rhombohedral ordered Zr0.4Ti0.6N [#166], neutral V_Ti defect (site 1 of 2), 40-atom supercell, elemental reference states
functional: PBE
ΔE_f: 3.50 eV

rhombohedral MgAl [#166]
functional: PBEsol
a-axis lattice constant: 3.013 Å
lattice parameter c: 14.58 Å
ρ: 2.228 g cm⁻³
average nearest-neighbor distance ⟨d_NN⟩: 2.989 Å
average bond length from Al to its 12 closest atoms: 3.001 Å

Ga2Al3As5, (100) film, about 8 Å thick ({110} on the underlying cubic axes)
functional: PBE0@PBE
calculated electronic band gap: 2.44 eV

Cd6S4TeSe [Cm]
functional: LAK
electronic density of states near the Fermi level (within about 0.4 eV): 0.052 states/eV per atom

monoclinic ordered Cd0.5Zn0.5Te [#8], (0 1 0) surface plane, slab thickness = 11.1 Å
functional: PBE
CBM depth below vacuum: 3.70 eV

tetragonal ordered Ge0.5Si0.5N [#122]
functional: PBEsol
calculated electronic band gap: 0.00 eV

CoPt3Cu2 [P3m1], Ir substituting for Pt (next to 3 Co and 9 Pt), 16.7% Ir
functional: PBE
electronic density of states near the Fermi level (within about 0.4 eV): 0.827 states/eV per atom
near-E_F spin polarization: -23.53 %
total spin magnetic moment of the cell: 4.123 Bohr magnetons
largest on-site spin moment: 1.883 Bohr magnetons

RuCoNi [P21/m], (100) surface, 8.7 Å film
functional: PET-OMat-S (machine-learned potential)
surface energy σ: 2.63 J m-2

Y2TaNbO8 [C2]
functional: SevenNet-l3i5 (machine-learned potential)
compression modulus: 138 GPa

NbW2Mo3 [Cmm2]
functional: PET-OMat-S (machine-learned potential)
lowest ω_opt(Γ) (< 0 if imaginary): 66.80 cm⁻¹

trigonal ZrSnC2 [#156], neutral V_C defect (site 4 of 8), 48-atom supercell, elemental reference states
functional: PBE
ΔE_f: 1.79 eV

CaAl2Si2, (11-20) slab, around 8 angstroms thick, outermost calcium swapped out for magnesium
functional: optB88-vdW
CBM depth below vacuum: 4.38 eV

Hf2ZrNb2S10 [Cm], sheet, 2 layers
functional: PBE+D3(BJ)
cleavage energy E_cl: 0.50 J m-2

trigonal ordered GaSe0.5S0.5 [#164], two-dimensional (2D) nanosheet, 1-layer-thick film
functional: PBE+D3
calculated electronic band gap: 2.27 eV

orthorhombic Ru3Ir5 [#38]
functional: r2SCAN
electronic density of states near the Fermi level (within about 0.4 eV): 0.999 states/eV per atom

monoclinic Ag3NbO4 [#15]
functional: HSE06
calculated electronic band gap: 2.02 eV

B3 BeTe, Sb_Te defect, site fraction 1/16
functional: PBE
remark: doubtful: it includes the strain energy of another functional's geometry
substitution energy E_sub: 1.70 eV

Ag3CuI4 [P-43m]
functional: PBEsol
volume: 31.5 Å³/atom

SnSSe [P3m1], sheet, 4 layers
functional: r2SCAN+D3(BJ)
remark: doubtful
CBM depth below vacuum: 5.56 eV

monoclinic ordered PdSi0.5Ge0.5 [#4], (0 0 1) surface plane, slab thickness = 21.4 Å
functional: PBE
electronic density of states near the Fermi level (within about 0.2 eV): 0.357 states/eV per atom

trigonal Te, neutral V_Te defect, 27-atom supercell, elemental reference states
functional: PBEsol
remark: doubtful
ΔE_f: 1.17 eV
observed: Te (P3121): vacancy formation energy = 0.8 eV (single crystal, approximate, from quenched-in acceptor concentration attributed to vacancies, quenching)

WTiO4 [P21/c]
functional: PBEsol
volume: 10.8 Å³/atom

cubic AlB3P4 [#215]
functional: HSE06
calculated electronic band gap: 1.63 eV

Sn2Si3C4Ge [P3m1], (11-20) surface, 6.9 Å film
functional: LDA
WF: 4.57 eV

NbWC2 [P4/mmm]
functional: optB86b-vdW
electronic density of states near the Fermi level (within about 0.2 eV): 0.404 states/eV per atom
Fermi velocity averaged over the Fermi surface: 8.024 10⁵ m/s

tetragonal LaI2 [#139], two-dimensional (2D) nanosheet, layer count 2
functional: PBE+D3(BJ)
WF: 3.82 eV

monoclinic ordered Hf0.5Ti0.5O2 [#14]
functional: LDA
remark: doubtful: it includes the strain energy of another functional's geometry
ΔE_f: -3.64 eV/atom
observed: HfTiO4 (orthorhombic alpha-PbO2 type, disordered, Pbcn): formation enthalpy = -2034 kJ/mol (powder, 298 K, oxide-melt solution calorimetry with tabulated oxide enthalpies)

Li2TaNbO6 [R3], Mo substituting for Nb, 1 in 4
functional: PBE
total spin magnetic moment of the cell: 1 Bohr magnetons

trigonal LiBaGaF6 [#149]
functional: PBE
a-axis lattice constant: 5.325 Å
lattice parameter c: 5.591 Å

monoclinic ordered Zr0.25Ti0.75N [#12], (0 1 0) surface plane, slab thickness = 6.1 Å
functional: PBEsol
average nearest-neighbor distance ⟨d_NN⟩: 2.007 Å
distance between the top and bottom atomic planes of the slab: 4.570 Å
min. internuclear distance: 1.924 Å

hexagonal La2Pd4Ga3Al3 [#191]
functional: LDA
calculated electronic band gap: 0.00 eV

monoclinic ordered Sc0.5Al0.5N [#5]
functional: PBE
ΔE_f: -1.43 eV/atom